crystal & space group & observed & functional & remark & ΔH_f [eV atom⁻¹] \\
\hline
RuCoSi2 & P4/mmm & - & PBEsol & - & -0.60 \\
TiNbCSi & R3m & - & MACE-MPA-0 (machine-learned potential) & - & -0.65 \\
WMoS2Te2 & P-6m2 & - & PBE+D3(BJ) & - & -0.53 \\
V2ZnAl & P4/mmm & - & SevenNet-l3i5 (machine-learned potential) & - & -0.12 \\
MgGeO2 & P4mm & - & rev-vdW-DF2 & - & -1.84 \\
B4N3Sb & Cm & - & PET-OMat-S (machine-learned potential) & - & -0.33 \\
Ta5V3N8 & Fmm2 & - & LDA & doubtful: it includes the strain energy of another functional's geometry & -1.80 \\
CuTaS3 & Amm2 & - & PBE & doubtful: it includes the strain energy of another functional's geometry & -0.41 \\
NbTa2CN2 & P-6m2 & - & AM05 & - & -1.12 \\
W2Zr2S5Se3 & P3m1 & - & vdW-DF-cx & doubtful: it includes the strain energy of another functional's geometry & -1.07 \\
NaSbN2 & R-3m & - & rSCAN & doubtful: it includes the strain energy of another functional's geometry & 0.00 \\
Ru3Ir2Co & P-3m1 & - & PET-OMat-S (machine-learned potential) & - & 0.08 \\
VMoC2 & R-3m & - & PBE & doubtful: it includes the strain energy of another functional's geometry & -0.20 \\
silicon diselenide & C2 & SiSe2 (Ibam): formation enthalpy -180 kJ/mol (298 K, thermochemical tables) & PBE+D3 & - & -0.24 \\
TaNb2MoCo8 & P3m1 & - & PBE & - & -0.14 \\
osmium monosilicide & Pm-3m & OsSi (P213): formation enthalpy -0.338 eV/atom (298 K) & PET-OMAD-S (machine-learned potential) & - & -0.41 \\
Ti4CN & P2/c & - & PBE & - & -0.99 \\
Mg2SSe & P3m1 & - & PBEsol+D3(BJ) & - & -1.35 \\
Ba8Sb4OH2 & I4/mmm & - & r2SCAN & - & -1.42 \\
Sn2CdSeTe2 & P3m1 & - & PET-OMat-S (machine-learned potential) & - & -0.34 \\
CdHgSeTe & R3m & - & PBEsol & - & -0.33 \\
Ge2Sc4Se3Te5 & R3m & - & rev-vdW-DF2 & - & -0.39 \\
ZrTa2C3 & P-3m1 & - & PBEsol & - & -0.79 \\
CrVS4 & P-6m2 & - & r2SCAN & doubtful: it includes the strain energy of another functional's geometry & -0.81 \\
magnesium hafnate & R3m & - & vdW-DF-cx & doubtful: it includes the strain energy of another functional's geometry & -3.01 \\
Ta2Nb3C5 & C2/m & - & PET-OMat-S (machine-learned potential) & - & -0.58 \\
Ba2SrPb3O9 & Pm & - & PBEsol & - & -1.73 \\
HfZr2Ti3N6 & Cm & - & r2SCAN & - & -1.94 \\
La3NbO7 & Cmcm & - & MACE-MPA-0+D3(BJ) (machine-learned potential) & - & -3.51 \\
spinel CdGa2O4 & Fd-3m & formation enthalpy -1355 kJ/mol, or -2.0064 eV/atom (298 K) & LDA & - & -1.88 \\
InBNAs & R3m & - & r2SCAN & doubtful: it includes the strain energy of another functional's geometry & -0.20 \\
GeTiO4 & P21 & - & SevenNet-0 (machine-learned potential) & - & -2.36 \\